Calculated properties

Formula, Space group, Method, Atomic volume [Å3/atom], observed
ordered Mg₃Sb₀.₅As₁.₅, Cm, r2SCAN meta-GGA, 22.5, -
ordered In₀.₅Ga₀.₅Sb, P3m1, SevenNet-l3i5 (machine-learned potential), 33.2, -
Bi₃Mg₂O₁₂Sb, Cmm2, SevenNet-l3i5 (machine-learned potential), 13.0, -
B20 nickel monosilicide, P2₁3, MACE-MPA-0 (machine-learned potential), 11.2, NiSi (Pnma): volume 12.09 Å³/atom (diffraction)
B₄LuRu, Pbam, r2SCAN meta-GGA, 9.8, -
NbO₈Ti₂W, Immm, SevenNet-l3i5 (machine-learned potential), 11.6, -
C₂ScV, R3̄m, PET-MAD-S 1.6 (machine-learned potential), 10.5, -
chalcopyrite CuGaSe2, I-42d, PET-MAD-S 1.6+D3(BJ) (machine-learned potential), 21.5, "volume 21.76 Å³/atom (293 K, diffraction)"
PbSSeZn, P6₃mc, DFT (PBE), 26.5, -
sinoite (disilicon dinitride oxide), -, DFT (PBEsol), 12.0, volume 11.70 Å³/atom (diffraction)
CaY2Te2Se2, P2/m, PET-OMat-S (machine-learned potential), 32.1, -
Al₃As₂Ga₂P₃, Cm, PET-OMat-S (machine-learned potential), 21.9, -
CuSnO2, P4mm, PBE+D3(BJ), 15.3, -
B3 aluminum phosphide, -, DFT (PBEsol), 20.5, -
rutile vanadium dioxide, P4₂/mnm, DFT (PBE), 10.0, volume 9.77 Å³/atom (diffraction)
Ga₉Ta₂Zr, C2/m, SevenNet-0 (machine-learned potential), 16.6, -
Hf₄Ni₄PbSi₃, P4̄3m, DFT (PBEsol), 16.5, -
ordered In₀.₅Al₀.₅Sb, P4̄m2, DFT (PBE), 32.9, -
C₃HfTa₂, P3̄m1, PET-MAD-S 1.6 (machine-learned potential), 11.5, -
Ge₂N₈Si₃Sn, Pm, DFT (PBEsol), 11.9, -
HfO₁₂Pb₄Sn₂Zr, Amm2, SevenNet-l3i5 (machine-learned potential), 14.6, -
Ba₅KRbSr, Amm2, DFT (PBEsol), 61.9, -
CdPbSSe, R3m, DFT (PBEsol), 23.8, -
BaGa₈Sc, C2/m, MACE-MPA-0 (machine-learned potential), 20.9, -
AlBGaIn₅P₈, Pm, DFT (PBEsol), 22.1, -
CeTe, Pm-3m, DFT-LDA, 26.5, CeTe (Fm-3m): volume 31.95 Å³/atom (diffraction)
AlO₃Sc, R32, DFT (PBEsol), 10.1, "AlO3Sc (Pnma): volume 9.30 Å³/atom (293 K, diffraction)"
In3GaSb4, P-43m, DFT (PBE), 34.8, -
GaInSSe, P3m1, PET-OMat-S+D3(BJ) (machine-learned potential), 25.2, -
CdCl2-type cadmium bromide, -, r2SCAN+D3(BJ), 29.0, -
HfSnGe4Si2O16, C2/m, MACE-MPA-0 (machine-learned potential), 10.0, -
FeCoNi2, Pmmm, EAM (force field), 11.1, -